Calculated properties

* BeCd3S3Te (space group R3m): GW (G0W0@r²SCAN) calculated lowest direct band-gap energy E_dir 2.258 eV
* BiSeBr (bismuth selenobromide) (space group P21/m), lattice fixed to that of BiTeBr: GW (G0W0@PBE) calculated lowest direct band-gap energy E_dir 2.537 eV [measured: BiSeBr (Pnma): smallest direct gap 1.54 eV (film, room-temperature photoluminescence peak)]
* delafossite CuGaO2 (space group R-3m), at 7.5 GPa: HSE06 calculated lowest direct band-gap energy E_dir 3.947 eV [measured: CuGaO2 (Pna21) at ambient pressure: band gap 1.47 eV (powder, diffuse reflectance absorption edge)]
* Al5NAs4 (space group R3m): r2SCAN calculated lowest direct band-gap energy E_dir 0.294 eV
* Al2MgTe4 (space group R-3m): M05 calculated lowest direct band-gap energy E_dir 2.398 eV
* AgCaSeBr (space group R-3m): rVV10 calculated lowest direct band-gap energy E_dir 1.421 eV
* In2Sc2BN5 (space group R3m): HSE06 calculated lowest direct band-gap energy E_dir 2.768 eV
* CdLiCsO2 (space group P3m1): HSE06 calculated lowest direct band-gap energy E_dir 2.742 eV
* ferroelectric LiTaO3 (space group R3c), +1.6% biaxial strain in the (10-10) plane, other dimensions held: evGW0@r²SCAN calculated lowest direct band-gap energy E_dir 5.818 eV [measured: unstrained LiTaO3 (R3c): smallest direct gap 4.9 eV (298 K)]
* Pt3Ti2ZrSi3 (space group P3m1), +1% (0001) biaxial strain: SCAN+rVV10 calculated lowest direct band-gap energy E_dir 1.631 eV
* SnClBr3 (space group Cc): HSE06+D3(BJ) calculated lowest direct band-gap energy E_dir 2.854 eV
* Ga3In2As4Sb (space group I-4m2): HSE06 calculated lowest direct band-gap energy E_dir 0.413 eV, hole effective mass m_h* harmonically averaged over directions 0.078 mₑ
* ZrZnCu2Se4 (space group I-42m), under +4.5% shear between [001] and [100]: HSE06 calculated lowest direct band-gap energy E_dir 1.835 eV
* Cd3Hg3Se5Te (space group P3m1), -1.5% biaxial strain in the (10-10) plane: HISS calculated lowest direct band-gap energy E_dir 0.284 eV, total energy per atom referenced to zero strain 3.789 meV per atom, direction-averaged in-plane stress σ_ip (positive for tension) -1.309 GPa
* gurimite (barium orthovanadate), uniaxial strain ∥ [1-100]: +1.5%: PBE0 calculated lowest direct band-gap energy E_dir 6.311 eV [measured: unstrained Ba3V2O8 (R-3m): optical gap 3.57 eV (powder, diffuse reflectance edge)]
* Zn3Hg2MgTe6 (space group P3m1): DD-RSH-CAM calculated lowest direct band-gap energy E_dir 1.365 eV